{"formula": "LiBO₂ (lithium metaborate)", "sg": "#33", "xc": "DD-r2SCANH", "calculated bandgap [eV]": 12.32, "measured": "LiBO2 (P21/c): optical gap = 7.56 eV (vacuum-UV transmission cutoff)"}
{"formula": "ordered Hg₀.₂Zn₀.₈S", "sg": "#82", "xc": "hybrid DFT (HSE06)", "calculated bandgap [eV]": 2.62}
{"formula": "CsNO₂ (cesium nitrite)", "sg": "#63", "xc": "r2SCAN+rVV10", "bulk modulus [GPa]": 22}
{"formula": "Li₂MgGeO₄ (lithium magnesium germanate)", "sg": "#31", "xc": "DFT-PBE", "ΔEf [eV atom⁻¹]": -2.17}
{"formula": "TlThF₅", "sg": "#12", "xc": "DFT (r2SCAN)", "ρ_calc [g cm⁻³]": 7.33, "decomposition energy ΔEd (compound minus competing phases) [meV atom⁻¹]": 40, "cohesive energy per atom [eV atom⁻¹]": 5.50}
{"formula": "V₂SI₂", "sg": "#164", "xc": "r2SCAN+rVV10", "ΔEf [eV atom⁻¹]": -0.97}
{"formula": "ordered Na₀.₂Li₀.₈F", "sg": "#12", "xc": "hybrid DFT (HSE06)", "calculated bandgap [eV]": 10.49}
{"formula": "chalcopyrite zinc germanium nitride", "xc": "r2SCAN+rVV10", "average volume per atom [Å^3/atom]": 11.2, "measured": "ZnGeN2 (Pna21): volume = 11.40 Å³/atom (diffraction)"}
{"formula": "SrSbI", "sg": "#129", "xc": "DFT (r2SCAN)", "ΔEf [eV atom⁻¹]": -1.40}
{"formula": "NaGeCl₃", "sg": "#161", "xc": "r2SCAN+rVV10", "ρ_calc [g cm⁻³]": 2.41, "cohesive energy per atom [eV atom⁻¹]": 3.24}
{"formula": "Hf(TeO3)F2", "sg": "P-1", "xc": "r2SCAN+rVV10", "ΔEf [eV atom⁻¹]": -2.74}
{"formula": "La₃PtAu₂As₃", "sg": "#187", "xc": "DFT (r2SCAN)", "bulk modulus [GPa]": 92}